Simulation summary

A neutral zirconium vacancy in tetragonal BaZrO3 (I4/mcm) (30-atom cell) was studied in PBE, where its computed widest gap near the Fermi level equals 2.826 eV and its computed gap between filled and empty levels equals 0.000 eV. As measured, undoped BaZrO3 (cubic perovskite, Pm-3m) has a band gap of 5.3 eV.
orthorhombic Ga2AlAs2Sb (Pmn21) was studied in PBEsol, where its longitudinal speed of sound in a polycrystal equals 4.782 km/s, its transverse speed of sound in a polycrystal equals 2.761 km/s and its elastic Debye temperature equals 313.0 K.
the (100) monoclinic Sc5AlN6 surface (C2/m) (19.9 Å film) was studied in r2SCAN, where its computed smallest direct gap equals 0.470 eV.
A 2D sheet of monoclinic ordered GeS0.5Se0.5 (P21/m) (1 layer) was studied in rVV10, where its electron affinity equals 3.4 eV.
Within PBE, cubic ZnO (F-43m) is found to have a shear modulus (Hill average) of 40.97 GPa, a Young's modulus (Hill average) of 111.2 GPa, an elastic constant C11 of 156.4 GPa, an elastic constant C12 of 115.4 GPa, an elastic constant C44 of 64.93 GPa and a Poisson's ratio (Hill average) of 0.356. As measured, ZnO (P63mc) has a shear modulus of 47 GPa, a Young's modulus of 123 GPa and a Poisson's ratio of 0.358 (single crystal).
Within r2SCAN+SOC, Ga7As2P2Sb3 (P1) is found to have a computed band gap of 0.8 eV.
A neutral B vacancy in w-BN (P63mc) (under +1.5% of biaxial strain in the (0001) plane, 48-atom cell, B-rich) was studied in LDA (remark: doubtful: it includes the strain energy of another functional's geometry), where its defect formation energy equals 8.6 eV.
Within vdW-DF, a 2D sheet of monoclinic SbBr3 (C2/m) (2 layers) is found to have an electron affinity of 4.7 eV.
the (100) monoclinic TiTa2Nb2N5 surface (C2/m) (3.5 Å film) was studied in PBEsol, where its computed band gap equals 0.0 eV.
the (0001) rhombohedral AuCu3O2 surface (R-3m) (8.7 Å film) was studied in PBEsol, where its electron affinity equals 5.1 eV.
The (111) surface plane of strontiofluorite (SrF2) (16.6 Å film) was studied in HSE06@PBE, where its electron affinity equals 1.0 eV.
the (100) tetragonal KCoMnAs2 surface (I-4m2) (3.8 Å film) was studied in PW91, where its work function equals 4.1 eV.
monoclinic ordered In0.5Ga0.5Sb (Cm) was studied in PBE, where its density of states within about 0.4 eV of the Fermi level equals 0.059 states/eV per atom.
Within PET-OMAD-S (machine-learned potential), orthorhombic AsSbSeTe2 (Imm2) is found to have a volume of 27 Å³ per atom.
trigonal Co3AlFe2 (P-3m1) was studied in PBE, where its density of states within about 0.4 eV of the Fermi level equals 0.496 states/eV per atom, its spin polarisation near the Fermi level equals -20.33 %, its largest spin moment on one atom equals 2.782 μB, its Drude plasma energy (mean over directions) equals 5.219 eV, its Drude plasma energy (in the basal plane) equals 5.504 eV and its Drude plasma energy (along c) equals 4.594 eV.
the (11-20) wurtzite ZnTe surface (P63mc) (8.6 Å film) was studied in HSE06@PBE, where its computed smallest direct gap equals 2.975 eV. Experimentally, ZnTe (P63mc) has an optical gap of 3.13 eV (nanostructure, 1.5 nm, (11-20) face, UV-Vis absorption).